First-principles data

| Crystal | Space group | System | experiment | Functional | Remark | Result |
|---|---|---|---|---|---|---|
| CN2Nb2Ta | #164 | - | - | AM05 | doubtful: it includes the strain energy of another functional's geometry | heat of formation -1.1 eV/atom |
| ZnFe2O4 | Imma | - | ZnFe2O4 (Fd-3m): longitudinal speed of sound 6.918 km/s (single crystal, Hill average of ultrasonic elastic constants of Watanabe et al.), transverse speed of sound 3.425 km/s (single crystal, Hill average of ultrasonic elastic constants of Watanabe et al.), Debye temperature 518.8 K (single crystal, from elastic constants, from ultrasonic elastic constants of Watanabe et al.) | PBEsol | - | longitudinal wave speed c_L in a polycrystal 6.777 km/s; v_t (polycrystal) 3.270 km/s; θ_D from the mean sound velocity 503.6 K |
| Pd3Pt3V2 | #69 | - | - | OFR2 | - | calculated bandgap energy 0.0 eV |
| C4HfSi3 | #215 | Imm2-type order, 50% pairs of dissimilar atoms | - | PBEsol | - | static ε_r 14 |
| BaSrGe4O6 | Amm2 | - | - | rSCAN | - | average electron effective mass 0.34 m₀ |
| AlAsGa2Sb2 | #20 | - | - | PBEsol | - | heat of formation -0.2 eV/atom |
| plutonium monosilicide (PuSi) | #62 | - | - | LDA | doubtful: it includes the strain energy of another functional's geometry | heat of formation -0.4 eV/atom |
| AuSi | #194 | - | - | HSE06 | - | θ_D from the mean sound velocity 176.8 K |
| CaIn2O6Si | #9 | external pressure of 2 GPa | - | HSE06 | - | calculated lowest direct bandgap 3.853 eV |
| NiFeSb2O8 | Cmmm | - | - | HSE06 | - | largest atomic spin magnetic moment 2.031 μ_B |
| CoNi3Si8 | Cmmm | +1.5% biaxial strain in the (010) plane | - | PBEsol | - | DOS near E_F (about ±0.4 eV) 0.210 states/eV per atom; strain energy per atom 3.450 meV atom⁻¹; avg. in-plane stress (+ = tension) 2.807 GPa |
| ordered PbS0.5Te0.5 | #166 | R-3m-type order, 38% pairs of dissimilar atoms | - | PET-OMAD-S (machine-learned potential) | - | E_rel (reference: R-3m ordering, 25% unlike pairs) -1.084 meV atom⁻¹ |
| tantalum dioxide (TaO2) | #141 | - | - | HSE06 | doubtful: it includes the strain energy of another functional's geometry | energy difference ΔE vs. the rutile-type polymorph 31.04 meV atom⁻¹ |
| ordered ZrSi0.5Ge1.5 | #5 | - | - | OFR2 | - | DOS near E_F (about ±0.2 eV) 0.334 states/eV per atom |
| MnIr3Al2 | P-3m1 | at 5 GPa | - | PBEsol | - | volume 13 A^3/atom |
| MgAgAs-type LuNiSb | - | - | - | r2SCAN | - | arithmetic mean of the Voigt and Reuss shear moduli 68.89 GPa; VRH Young's modulus 169.8 GPa; elastic tensor component C11 210.9 GPa; elastic tensor component C12 53.31 GPa; elastic tensor component C44 62.97 GPa |
| Hf10PdPt | #12 | - | - | PET-OMAD-S (machine-learned potential) | - | volume 20 A^3/atom |
| Bi2GeO5 | Cmc21 | -3.6% uniaxial strain along [010] | unstrained Bi2GeO5 (Cmc21): volume 14.46 Å³/atom (diffraction) | PBEsol | - | volume 14 A^3/atom |
| Rb2CaCl2I2 | I4/mmm | - | - | PBEsol | - | elastic tensor component C13 5.73 GPa; elastic tensor component C33 27.54 GPa; elastic tensor component C44 3.69 GPa; isotropic Poisson ratio (VRH) 0.295; longitudinal wave speed c_L in a polycrystal 2.827 km/s; v_t (polycrystal) 1.524 km/s |
| CoIrScSn | #216 | - | - | r2SCAN | - | calculated bandgap energy 0.0 eV |
| Hg3Zn3Se4Te2 | P3m1 | - | - | PBEsol | - | volume 27 A^3/atom |
| B6Cr2Sc | #191 | - | - | SevenNet-l3i5 (machine-learned potential) | - | heat of formation -0.5 eV/atom |
| Br6GaK | #1 | -2% [001] uniaxial strain | - | LDA | doubtful: the k-points may have missed a band edge, or a crossing of bands | average electron effective mass 2.83 m₀ |
| Au3GaMn | #11 | - | - | SevenNet-0 (machine-learned potential) | - | heat of formation -0.1 eV/atom |
| Mo6Nb2Ta | #12 | -4.5% [100] uniaxial strain | - | AM05 | - | DOS near E_F (about ±0.2 eV) 0.521 states/eV per atom |
| Ga5NPAs3 | Cm | at 4 GPa | - | HSE06 | - | volume 19 A^3/atom |
| CoLiMgPb | #216 | with the lattice vectors of LiMgPtPb | - | r2SCAN | - | net magnetic moment μ 0.4 μB/atom |
| AlGa2N3Ti6 | #12 | - | - | r2SCAN | - | calculated bandgap energy 0.0 eV |
| Cu2HgO4Si | #31 | - | - | PBEsol | - | heat of formation -1.2 eV/atom |
| InNNb3 | #63 | - | - | HSE06 | - | K_0 175 GPa |
| AlCdPd2Sr | #119 | - | - | PBEsol | - | lowest optical phonon frequency at Γ (imaginary shown as negative) 77.41 cm-1 |
| CaGa3Zn | #119 | - | - | r2SCAN | - | cell length a 4.181 Å; cell length c 10.90 Å; D_calc 5.483 g/cc; average distance from each atom to its closest neighbor 2.653 Å |